compound & symmetry & case & method & result & lab value \\
\hline
PdPtB & P2/m, no. 10 & +1.5% (001) biaxial strain & HSE06 hybrid DFT & average volume per atom 12.9 Å³ per atom & - \\
C$_{7}$H$_{3}$ClN$_{2}$O$_{2}$ & P$\bar{1}$, no. 2 & +2.25% (001) biaxial strain & HSE06+D3 & unit cell dimension a 7.351 Å; cell parameter along the b axis 7.900 Å; c-axis length 7.712 Å; crystal density 1.545 g cm⁻³; mean NN distance 1.222 Å; shortest H–neighbor distance in the first coordination shell 1.081 Å & C7H3ClN2O2 (P-1): a = 7.226, b = 7.761, c = 7.797 Å (single crystal, 294 K, single-crystal X-ray diffraction, on the paper's own axes) \\